According to r²SCAN+D3(BJ)-ATM, the (11-20) surface of Nb₂GaC (niobium gallium carbide) (R-3m) (6.2 Å film) has an E_vac − EF of 3.59 eV.
At the PBEsol level, a neutral cobalt vacancy (site 5 of 5) in Ir-Co-Ni compound IrCo₁₄Ni (P4/mmm) (32-atom cell) shows a mean radial displacement of the defect's first coordination shell (positive outward) of -0.019 Å and a greatest distance moved by any host atom of 0.056 Å.
According to LDA, the (11-20) surface of PbTe (lead telluride) (P6₃/mmc) (9.0 Å film) has a CBM depth below vacuum of 3.93 eV. Experiment gives PbTe (Fm-3m) an electron affinity of 4.6 eV (photoemission).
At the TASK level, the (100) surface of Cs2SCl4Br2 (I4/mmm) (11.1 Å film) shows an ionization potential of 6.52 eV.
At the PBEsol level, Hf₃Ti₄C₇ (hafnium titanium carbide) (R-3m) shows a heat of formation of -0.92 eV atom⁻¹.
According to PBEsol, the Zr-Co-Pt compound ZrCoPt₂ (I4/mmm) has a single-crystal elastic constant C12 of 199.8 GPa, a single-crystal elastic constant C13 of 164.3 GPa, a single-crystal elastic constant C33 of 365.2 GPa, a single-crystal elastic constant C44 of 118.8 GPa, a highest spin moment of any atom of 1.397 μB and a polycrystalline Poisson's ratio ν (Hill average) of 0.301.
According to N12, a neutral platinum vacancy in Li₂PtF₆ (lithium platinum fluoride) (P4₂/mnm) (36-atom cell) has a M_tot per cell of 3.999 μB and a highest spin moment of any atom of 0.484 μB.
According to PBE0-1/3, ordered Sn₀.₇₅Si₀.₂₅AsS (P1) has a calculated band-gap energy of 2.67 eV.
At the PBEsol level, the Mn-Pd-Pt-Zn compound MnPd₃PtZn₃ (Pmmm) shows an electronic DOS in a window of about ±0.4 eV centered on the Fermi energy of 0.286 states/eV per atom, a near-EF spin polarization of -15.81 %, a Voigt–Reuss–Hill shear modulus of 66.54 GPa, a VRH Young's modulus of 176.9 GPa, a highest Γ-point phonon frequency of the simulation cell of 233.8 1/cm and a highest spin moment of any atom of 3.893 μB.
At the SevenNet-0 (machine-learned potential) level, a neutral iodine self-interstitial in CsCaI₃ (cesium calcium iodide) (R-3c) (30-atom cell, from the pure elements) (remark: doubtful: the cell, or its vacuum, may be too small for this result) shows a defect formation energy of -0.14 eV.
According to MS-B86bl, Ba2Al (P-62m) has a heat of formation of -0.04 eV atom⁻¹.
At the r²SCAN level, Ag₂CdGeSe₂Te₂(110) (Fmm2) (9.2 Å film) shows a surface energy γ of 0.39 J/m2.
According to PBEsol, a neutral titanium antisite on the hafnium site in ordered Hf₀.₅Ti₀.₅In₀.₅Al₀.₅ (P4mm) (32-atom cell, from the pure elements) has a defect formation energy of -0.04 eV.
At the HISS level, the La-Sc-Zn-In compound LaScZnIn (P4₂/mmc) shows a single-crystal elastic constant C33 of 70.88 GPa, a single-crystal elastic constant C44 of 43.42 GPa, a highest Γ-point phonon frequency of the simulation cell of 186.4 1/cm, a polycrystalline Poisson's ratio ν (Hill average) of 0.297, an aggregate compressional wave velocity VP of 4.013 km/s and a polycrystalline transverse sound velocity of 2.156 km/s.
At the PBEsol level, Sc2CoAs (Amm2) shows a heat of formation of -0.85 eV atom⁻¹.
According to HISS+SOC, a (100) film of K2CaBr4 (about 12 Å thick (on the ordered crystal's own axes), with I for the outermost Br) has an ionization potential of 6.68 eV.